| crystal | symmetry | theory | optical refractive index | refractive index anisotropy (Δn) | measured |
|---|---|---|---|---|---|
| lithium technetium oxide (LiTcO₄) | No. 227 | r2SCAN, of the electrons alone, at long wavelengths | 1.696 | 0.000 | - |
| orthorhombic TlI | - | r2SCAN, of the electrons alone, at long wavelengths | 2.437 | 0.103 | refractive index 2.78 (at 550 nm) |
| Tl2HfF6 | F-43m | r2SCAN, of the electrons alone, at long wavelengths | 1.552 | 0.000 | - |
| strontium aluminum vanadium oxide (Sr₂AlVO₆) | No. 225 | r2SCAN, of the electrons alone, at long wavelengths | 2.357 | 0.000 | - |
| TlI-type AgCl | - | r2SCAN, of the electrons alone, at long wavelengths | 2.205 | 0.137 | AgCl (Fm-3m): refractive index 1.978 (at 10500 nm, 297 K) |
| sodium titanium osmium oxide (Na₄Ti₃OsO₁₂) | No. 7 | PBEsol, of the electrons alone, at long wavelengths | 3.221 | 0.026 | - |
| vanadium oxide (V₂O₅) | No. 5 | r2SCAN, of the electrons alone, at long wavelengths | 2.620 | 0.029 | V2O5 (Pmmn): refractive index 2.42 |
| PbBeGeO₄ | No. 82 | PBEsol, of the electrons alone, at long wavelengths | 2.073 | 0.033 | - |
| lutetium aluminum fluoride (LuAlF₆) | No. 29 | r2SCAN, of the electrons alone, at long wavelengths | 1.424 | 0.018 | - |
| Na₅CuPoO₂ | No. 123 | r2SCAN, of the electrons alone, at long wavelengths | 1.980 | 0.036 | - |
| Na₂ZnGeS₄ | No. 7 | r2SCAN, of the electrons alone, at long wavelengths | 2.064 | 0.005 | - |
| CaMgOsH6 | F-43m | r2SCAN, of the electrons alone, at long wavelengths | 2.136 | 0.000 | - |